Computed values

With DFT-PBE, we obtain for the (001) surface of Ru3Ga4 (space group C2/m) (4.8 Å film) a calculated band gap of 0.0 eV.
With r2SCAN+rVV10, we obtain for a sheet of 1T-HfS2 (space group P-3m1) (1 layer) (remark: doubtful: it includes the strain energy of another functional's geometry) a formation enthalpy of -1.8 eV per atom.
In experiments on AgAlS2 (P3m1), a = 3.5, c = 6.84 Å (diffraction). With DFT-PBEsol, we obtain for AgAlS2 (space group P3m1) a lattice parameter a of 3.498 angstrom and a c-axis length of 6.760 angstrom.
Calculations on a neutral Si vacancy defect (site 2 of 2) in C2SiV (space group P3m1) (simulation box of 32 atoms) with DFT-PBE (remark: doubtful: the average over energy may be far from the value at the Fermi level itself, and can even change the other way) yield a density of states N(E) averaged over approximately E_F ± 0.4 eV of 0.467 states/eV per atom.
Calculations on the (10-10) face of AlCo (space group R-3m) (d_slab = 4.6 Å) with revPBE yield a net magnetization of 0.4 μ_B/atom.
Calculations on a (11-20) surface slab of AsGa2Sb (approximately 8 Å thick, {110} in cubic notation, with phosphorus replacing the outermost arsenic) with DFT (LDA) yield a calculated band gap of 0.8 eV.
Calculations on the (10-10) face of NV (space group P63/mmc) (d_slab = 9.5 Å) with DFT-PBE yield a mean NN distance of 2.021 angstrom, a z_max − z_min of the slab's atomic positions of 8.385 angstrom and a smallest interatomic separation of 1.973 angstrom.
Calculations on As incorporated on the Si sublattice (site 5 of 5) in GeSi5Sn2 (space group R3m) (1 of 20 replaced) with DFT (LDA) yield a calculated E_gap (HOMO-LUMO) of 0.000 eV.
With PBE+D3(BJ), we obtain for a freestanding sheet of CdS2Sn (space group R3m) (2 layers thick) a calculated band gap of 0.4 eV.
In experiments on bulk AlNi (CsCl structure, Pm-3m), the band gap is 0 eV (metallic, no gap). With DFT (LDA), we obtain for the (10-11) face of AlNi (space group P6/mmm) (d_slab = 10.5 Å) a calculated band gap of 0.0 eV.
With DFT-PBE, we obtain for Sn4SiGe3O16 (space group Pmm2) a mass per unit volume of 6.147 g/cm^3, a mean NN distance of 1.904 angstrom, a lattice parameter a of 6.572 angstrom, a lattice parameter b of 6.586 angstrom, a c-axis length of 6.097 angstrom and a mean Ge–neighbor distance (6 nearest neighbors) of 1.949 angstrom.
Calculations on a freestanding sheet of HfSSe (space group P3m1) (layer number N = 1) with DFT-PBE yield an electron affinity (EA) of 5.0 eV.
Calculations on a neutral Ti-on-Nb antisite defect in C2NbTi (space group R-3m) (28-atom cell, chemical potentials of the pure elements) with r2SCAN+rVV10 (remark: doubtful: it includes the strain energy of another functional's geometry) yield a ΔE_f of -0.7 eV.
Calculations on a neutral Se interstitial in SSe2TeZn4 (space group P3m1) (32-atom cell, chemical potentials of the pure elements) with DFT-PBE yield a ΔE_f of 1.9 eV.
Calculations on CCrMoN (space group P3m1) with PET-OMat-S (machine-learned potential) yield a Hill-averaged shear modulus G_H of 195.7 GPa, a Hill-averaged Young's modulus of 482.9 GPa, an elastic stiffness c11 of 471.3 GPa, an elastic stiffness c12 of 132.6 GPa, an elastic stiffness c13 of 226.5 GPa and an elastic stiffness c33 of 697.8 GPa.
With MACE-MPA-0 (machine-learned potential), we obtain for a neutral In vacancy (site 3 of 4) in In4O3Te3 (space group P1) (30-atom cell, from the pure elements) a ΔE_f of 1.6 eV.